Calculated properties

Within RPBE, Sr2Ti2Sb2OF2 (I4/mmm, No. 139) ((001) biaxial strain, ε = +1.5%) is found to have a density of states within about 0.2 eV of the Fermi energy of 0.430 states/eV per atom, a strain energy of 3.902 meV atom⁻¹ and an average of the two in-plane principal stresses (tension taken as positive) of 1.984 GPa.
ZrGeO4 (Cmmm, No. 65) was studied in DFT (PBE), where its calculated minimum direct band gap equals 1.320 eV.
Tl9Sb2AsS9 (P3m1, No. 156) was studied in HSE06@PBE, where its calculated minimum direct band gap equals 2.095 eV.
Within DFT (PBEsol), NiCrO4 (Cmcm, No. 63) (-1% [100] uniaxial strain) is found to have a net magnetic moment μ of 0.33 μB/atom.
Within PET-OMAD-S+D3(BJ) (machine-learned potential), CdZnO2 (P3m1, No. 156) ((0001) biaxial strain, ε = -2.25%) is found to have a strain energy of 6.807 meV atom⁻¹ and an average of the two in-plane principal stresses (tension taken as positive) of -3.606 GPa.
Within DFT (PBEsol), AlSi2O6 (C222, No. 21) ((001) biaxial strain, ε = -3%) is found to have a unit-cell edge length a of 4.944 angstrom, a cell parameter along the b axis of 8.918 angstrom, a c-axis length of 6.033 angstrom, a theoretical density of 2.237 g/cc, a mean NN distance of 1.622 angstrom and a shortest O–X distance (X in the first shell) of 1.605 angstrom.
Within GLLB-SC, Ta3VO10 (Pm, No. 6) is found to have a calculated minimum direct band gap of 2.994 eV.
When GaAs (P63mc) is measured, the highest zone-centre phonon is 267 cm⁻¹ (nanostructure, Raman scattering at room temperature). Within DFT (r2SCAN), wurtzite GaAs (P63mc) (-2.25% uniaxial strain along [11-20]) (remark: without LO-TO splitting) is found to have a highest phonon wavenumber at q = 0 (without LO–TO splitting) of 277 1/cm.
GeSiN2O (Cc) (+1.5% biaxial strain in the (010) plane) was studied in PET-OMAD-S (machine-learned potential), where its strain energy equals 4.723 meV atom⁻¹ and its average of the two in-plane principal stresses (tension taken as positive) equals 3.864 GPa.
As measured, SrTiO3 (Pm-3m) has a smallest direct gap of 3.85 eV (spectroscopic ellipsometry at room temperature). cubic perovskite SrTiO3 was studied in DFT (PBEsol), where its calculated minimum direct band gap equals 2.193 eV.
A two-dimensional (2D) nanosheet of HfZrS4 was studied in DFT (r2SCAN), where its unit-cell edge length a equals 3.665 angstrom, its cell parameter along the b axis equals 12.69 angstrom, its mean NN distance equals 2.548 angstrom, its thickness between the outermost atoms equals 2.890 angstrom, its shortest Hf–X distance (X in the first shell) equals 2.539 angstrom and its distance from hafnium to the furthest atom in its first coordination sphere equals 2.546 angstrom.
Within PBE+D3, Al5P2As3 (R3m, No. 160) is found to have a formation energy from the elements of -0.56 eV atom⁻¹.
Within PET-MAD-S 1.6 (machine-learned potential), SiC5 (P3m1, No. 156) is found to have a formation energy from the elements of 0.37 eV atom⁻¹.
Within DFT (PBEsol), Cs4HfSnCl12 (R-3m, No. 166) ((10-10) biaxial strain, ε = -3%) is found to have a mean atomic volume of 29.6 Å^3/atom.
When Pb0.5Sr0.5TiO3 (alloy) is measured, the refractive index is 2.27 (film, at 532 nm). SrPbTi2O6 (Pmm2) (+2.4% biaxial strain in the (100) plane) was studied in DFT (PBEsol), where its lowest ω_opt(Γ) (< 0 if imaginary) equals -71.60 1/cm, its average high-frequency dielectric constant equals 6.408 and its long-wavelength index of refraction (isotropic average) equals 2.531.
Within DFT (PBEsol), a two-dimensional (2D) nanosheet of HfMoSe4 (lattice fixed to that of VMoSe4) is found to have a density of states within about 0.2 eV of the Fermi energy of 0.528 states/eV per atom.